Computed values

Task: estimate the MACE-MPA-0 (machine-learned potential) result for hexagonal MgZn2Te3 [P63mc, No. 186].
Answer: E_f -0.6 eV per atom

Q: What does DFT (LDA) give for SiSn [F-43m]?
A: The V/N is 26 Å³ per atom.

Task: estimate the PET-OMat-S (machine-learned potential) result for elemental gallium-II [I-43d, No. 220].
Answer: V/N 19 Å³ per atom
As measured, Ga (Cmcm) has a volume of 18.63 Å³/atom (220 K, diffraction).

Task: estimate the DFT-PBEsol result for monoclinic CoPd3Si4 [Pm, No. 6] (-1.2% biaxial strain parallel to (001)).
Answer: longest Si bond length in the first coordination shell 2.806 Å and strain component in the direction normal to (001) 1.271 %

Task: estimate the vdW-DF-C09 result for rhombohedral Li2SbVO6 [R-3, No. 148].
Answer: elastic Debye temperature θD 691.7 K

Q: What does DFT-PBE give for LuAlN2 [I41/amd] (remark: doubtful)?
A: The conduction-band effective mass is 0.32 mₑ.

Q: What does vdW-DF-cx give for Pb2ZrHfO6 [Pmm2] (+1.6% uniaxial strain along [001])?
A: The calculated Eg (direct) is 2.486 eV.

Q: What does WC give for Sr2ZrRuO6 [C2/m] (-1.6% uniaxial strain along [001])?
A: The net magnetic moment μ is 0.2 μ_B/atom.

Task: estimate the DFT (LDA) result for hexagonal cadmium(II) selenide (at p = 4 GPa).
Answer: conduction-band effective mass 0.05 mₑ
In the lab, CdSe (wurtzite, P63mc) at ambient pressure shows an electron mass of 0.13 m_e (300 K).

Q: What does PBE+D3(BJ) give for B1 magnesium telluride (uniaxial strain ε = +1% along [111])?
A: The length of lattice vector a is 5.884 Å, the D_calc is 4.954 g cm⁻³, the average nearest-neighbor distance is 2.942 Å, the shortest Te nearest-neighbour distance is 2.942 Å, the longest Te bond length in the first coordination shell is 2.942 Å and the mean lateral strain ε_lat is -0.241 %.
Measurements on unstrained MgTe (wurtzite, P63mc) find a density of 3.85 g/cm³.

Task: estimate the HSE06@PBE result for AlB5P6 [Cm] (-0.8% uniaxial strain along [100]).
Answer: calculated Eg (direct) 2.171 eV

Q: What does DFT-PBE give for a sheet of Ge2SSe (+1% equibiaxial in-plane strain)?
A: The average nearest-neighbor distance is 2.471 Å, the geometric thickness (center to center of the outermost atoms) is 2.624 Å, the shortest Se nearest-neighbour distance is 2.547 Å and the longest Se bond length in the first coordination shell is 2.634 Å.

Q: What does GFN1-xTB (tight binding) give for BAl3As4 [Amm2]?
A: The V/N is 19 Å³ per atom.

Task: estimate the PET-OMAD-S+D3(BJ) (machine-learned potential) result for trigonal Cd2ZnBr6 [P-3m1, No. 164].
Answer: polycrystalline shear modulus in the Voigt-Reuss-Hill approximation 12.77 GPa, VRH Young's modulus 33.07 GPa, single-crystal elastic constant C11 58.79 GPa, single-crystal elastic constant C12 24.63 GPa, single-crystal elastic constant C13 12.88 GPa and single-crystal elastic constant C33 35.70 GPa

Q: What does CHGNet 0.3.0 (machine-learned potential) give for NiCdTi2O6 [R3]?
A: The single-crystal elastic constant C44 is 33.39 GPa, the ν (Hill average) is 0.347, the longitudinal sound velocity vl (polycrystalline) is 5.906 km s⁻¹, the transverse wave speed cT in a polycrystalline solid is 2.856 km s⁻¹ and the elastic Debye temperature θD is 426.8 K.

Q: What does PBE+D3(BJ) give for trigonal Cd2AsCl [P3m1, No. 156] (at p = 3 GPa) (remark: without LO-TO splitting)?
A: The highest phonon wavenumber at q = 0 (without LO–TO splitting) is 220 cm⁻¹.